First-principles data

GaNbO4 (space group C2/m) was studied in SevenNet-l3i5+D3(BJ) (machine-learned potential), where its volume per atom equals 12.8 Å³ per atom. Experiment gives GaNbO4 (C2) a volume of 12.59 Å³/atom (diffraction).

Within PBEsol, TiIrRhAl6 (space group P4mm) is found to have a volume per atom of 17.4 Å³ per atom.

Within r2SCAN, Zn2BeMgTe4 (space group R3m, no. 160) (-2.4% (10-10) biaxial strain) is found to have a volume per atom of 27.5 Å³ per atom.

Within PBEsol, BiSrBaBr (space group R-3m, no. 166) is found to have a volume per atom of 40.6 Å³ per atom.

Within PBEsol, full-Heusler NbFe2Al (space group Fm-3m) is found to have a volume per atom of 12.5 Å³ per atom.

Sn2HfS6 (space group R-3, no. 148) (pressurized to 1.5 GPa) was studied in r2SCAN+D3(BJ), where its volume per atom equals 22.1 Å³ per atom.

AlGaN2 (space group P2/m, no. 10) was studied in PET-MAD-S 1.6 (machine-learned potential), where its volume per atom equals 8.8 Å³ per atom.

Sc2Ge (space group P-3m1, no. 164) was studied in r2SCAN+D3(BJ), where its volume per atom equals 24.9 Å³ per atom.

Within MACE-MPA-0 (machine-learned potential), In3Mg (space group Pm-3m, no. 221) is found to have a volume per atom of 25.1 Å³ per atom.

GaCd2NaO4 (space group I-42m, no. 121) was studied in PBEsol, where its volume per atom equals 14.6 Å³ per atom.

In4PN2Sb (space group P-4m2, no. 115) was studied in MACE-MPA-0 (machine-learned potential), where its volume per atom equals 22.3 Å³ per atom.

Within PBEsol, Sc8Se7S5 (space group C2) is found to have a volume per atom of 22.0 Å³ per atom.

Pt2Mo (space group Immm, no. 71) was studied in PBEsol, where its volume per atom equals 14.9 Å³ per atom. In the lab, Pt2Mo (Immm) shows a volume of 15.06 Å³/atom (diffraction).

VW3C2N2 (space group R-3m, no. 166) was studied in PBEsol, where its volume per atom equals 9.8 Å³ per atom.

Within HSE06, Sn2LaBaO6 (space group Fm-3m, no. 225) is found to have a volume per atom of 14.5 Å³ per atom.

Within r2SCAN, Sn6SiO8 (space group F-43m, no. 216) (pressurized to 7.5 GPa) is found to have a volume per atom of 16.3 Å³ per atom. Experimentally, Sn6SiO8 (P63mc) at ambient pressure has a volume of 18.77 Å³/atom (diffraction).

Within PBEsol+D3, K4H2ClBr (space group P2/m) (-3% biaxial strain in the (001) plane) is found to have a volume per atom of 26.3 Å³ per atom.

Within r2SCAN, Cd4Zn2MgO7 (space group Imm2, no. 44) is found to have a volume per atom of 14.2 Å³ per atom.

In3CuLa4 (space group Pmm2, no. 25) was studied in r2SCAN, where its volume per atom equals 31.1 Å³ per atom.

Ga3InSbAs3 (space group Amm2, no. 38) (pressurized to 0.5 GPa) was studied in SevenNet-l3i5 (machine-learned potential), where its volume per atom equals 26.4 Å³ per atom.

Within PBEsol, Ga4HgZnAg2La2 (space group C222, no. 21) is found to have a volume per atom of 20.4 Å³ per atom.

Within PBEsol, Si3Ge2Sn (space group Imm2, no. 44) is found to have a volume per atom of 23.1 Å³ per atom.

SrAl2Te4 (space group I422) (-0.75% biaxial strain in the (001) plane) was studied in rVV10, where its volume per atom equals 33.6 Å³ per atom.

Within rev-vdW-DF2, Rb2NaRhH6 (space group P-3m1) is found to have a volume per atom of 17.5 Å³ per atom.